Compound & Symmetry & System & experiment & Method & Remark & Result \\
\hline
ordered W$_{0.5}$Mo$_{0.5}$Te$_2$ & - & nanosheet & - & HSE03 & - & electron affinity 3.64 eV \\
MoS$_2$ & - & nanosheet, +1.5% in-plane uniaxial strain perpendicular to the shortest lattice vector & - & non-SCC DFTB+LJ (tight binding) & - & calculated band gap 1.15 eV \\
Li2NbOsO6 & R3 & - & - & GGA-PBE & - & volume 10.6 Å³ per atom \\
Co$_6$IrMn$_4$Si$_6$ & Im$\bar{3}$m & - & - & GGA-PBE & - & energy of formation -0.41 eV per atom \\
SiO2 & P212121 & - & SiO2 (phase not stated): band gap = 9.0 eV (300 K) & HSE06@PBE & - & calculated band gap 7.41 eV \\
KF & Fm-3m & +3.6% biaxial strain in the (111) plane, other dimensions held & - & GGA-PBE & - & mean distance to the nearest neighbour 2.776 Å; shortest distance from K to its first shell of neighbours 2.776 Å; longest distance from K to its first shell of neighbours 2.776 Å \\
Al6N5P & Cm & - & - & GGA-PBE & - & energy of formation -1.22 eV per atom \\
SeSr & Fm$\bar{3}$m & same cell size and shape as SrTe & - & GGA-PBEsol & - & mean distance to the nearest neighbour 3.308 Å; mean distance from the Se site to its 6 nearest neighbours 3.308 Å \\
Ba$_2$S$_6$TiV & P$\bar{3}$m1 & (0001) plane strained biaxially by +2%, remaining dimensions unchanged & - & r²SCAN & - & net moment 0.06 μB per atom \\
ordered AlP$_{0.5}$As$_{0.5}$ & P$\bar{4}$m2 & - & - & r²SCAN & - & energy relative to the Cm structure -0.28 meV/atom \\
GePd$_6$Si$_2$ & P$\bar{6}$ & - & - & MACE-MPA-0 (machine-learned potential) & - & bulk modulus 161 GPa \\
K5ClBr4 & I4/mmm & - & - & SevenNet-l3i5 (machine-learned potential) & - & bulk modulus 14 GPa \\
PtRuW$_2$ & Pmm2 & - & - & r²SCAN & - & density 18.35 g/cm³; mean distance to the nearest neighbour 2.734 Å; lattice constant a 2.775 Å; lattice constant b 4.468 Å; lattice constant c 4.845 Å; mean distance from the Ru site to its 12 nearest neighbours 2.770 Å \\
CsCl-type AlNi & - & -1.6% (110) biaxial strain & - & GGA-PBEsol & - & density of states within about 0.2 eV of the Fermi level 0.402 states/eV per atom; mean Fermi velocity 7.460 10⁵ m/s; energy relative to the unstrained cell 6.809 meV/atom; mean in-plane stress, positive in tension -5.913 GPa \\
TiNb4VN6 & P3m1 & - & - & GGA-PBEsol & - & density of states within about 0.4 eV of the Fermi level 0.534 states/eV per atom \\
KNb$_2$O$_6$Sc & Amm2 & - & - & SevenNet-0 (machine-learned potential) & - & lowest optical phonon at the zone centre (negative if imaginary) -30.38 cm⁻¹ \\
Sr2BiTaO6 & Amm2 & - & - & GGA-PBEsol & - & calculated smallest direct gap 3.578 eV \\
Al$_2$AsGaN$_2$ & Cm & - & - & GGA-PBEsol & - & energy of formation -0.62 eV per atom \\
zinc-blende AsIn & - & +1% (001) biaxial strain & - & PET-OMat-S (machine-learned potential) & - & energy relative to the unstrained cell 1.222 meV/atom; mean in-plane stress, positive in tension 0.676 GPa \\
CdZnSe2 & P3m1 & +0.5% biaxial strain in the (0001) plane & - & WC & - & volume 25.8 Å³ per atom \\
MgSiO3 & R32 & - & MgSiO3 (enstatite (α1), Pbca): formation enthalpy = -3.213 eV/atom (298 K) & GGA-PBE & - & energy of formation -2.62 eV per atom \\
MgS$_4$Sc$_2$ thiospinel & - & same cell size and shape as MgIn$_2$S$_4$ & unstrained MgS4Sc2 (Fd-3m): band gap = 3.0 eV (powder, 300 K, optical) & HSE03 & - & calculated smallest direct gap 2.445 eV \\
Ag$_2$AuSn & F$\bar{4}$3m & - & - & GGA-PBE & doubtful: it includes the strain energy of another functional's geometry & energy of formation -0.02 eV per atom \\
La5Pb3 & P63/mcm & +2.4% biaxial strain in the (0001) plane & - & r²SCAN & - & calculated band gap 0.00 eV \\